First-principles data

| Crystal | Symmetry | Case | lab value | Functional | Remark | Result |
|---|---|---|---|---|---|---|
| W₃NbC₂N₂ | Pmm2, No. 25 | +2% biaxial strain in the (001) plane | - | GGA-PBEsol | - | V/N 10.7 Å³ per atom |
| AlB₃P₄ | P4̄3m, No. 215 | +1.5% uniaxial strain along [111] | - | GGA-PBEsol | - | V/N 13.8 Å³ per atom |
| cubic GaSb | - | - | - | r²SCAN | - | V/N 28.9 Å³ per atom |
| omega-Ta | P6/mmm | - | - | EAM (force field) | - | second-order elastic constant C11 260.9 GPa; second-order elastic constant C12 162.8 GPa; second-order elastic constant C13 82.35 GPa; second-order elastic constant C33 373.4 GPa; second-order elastic constant C44 -20.35 GPa |
| SiO2 | P6222 | - | SiO2 (P42/mnm): optical gap 8.75 eV (single crystal, 290 K, optical absorption threshold) | PBE0@PBE | - | calculated minimum direct energy gap 8.402 eV |
| Fe₂CaTe₄ | Imma, No. 74 | - | - | AM05 | - | magnetization M 0.00 Bohr magnetons per atom |
| ordered Cd₀.₅Hg₀.₅Te | R3m, No. 160 | +4.5% uniaxial strain along [0001] | - | GGA-PBE | - | strain energy 10.63 meV atom⁻¹; uniaxial normal stress (compression negative) 2.073 GPa |
| Nb2Se3Te | P3m1 | - | - | r2SCAN+rVV10 | doubtful: it includes the strain energy of another functional's geometry | enthalpy of formation -0.85 eV/atom |
| Pd3Pt3GeSi2 | P-6 | - | - | r²SCAN | - | V/N 14.7 Å³ per atom |
| GaTe | - | nanosheet, on the lattice of GaSe | - | HSE06@PBE | - | calculated minimum direct energy gap 2.894 eV |
| Ag2SnBr6 | Fm-3m | - | - | r²SCAN | - | crystal density 5.019 g/cm³; average nearest-neighbor distance ⟨dNN⟩ 2.816 angstrom; a-axis length 10.25 angstrom; average nearest-neighbor distance at the 12-coordinate Ag site 3.624 angstrom |
| TiTaSi₄ | Amm2, No. 38 | on the lattice of ZrTiSi4 | - | GGA-PBEsol | - | near-Fermi-level density of states (DOS, window half-width ≈ 0.2 eV) 0.481 states/eV per atom |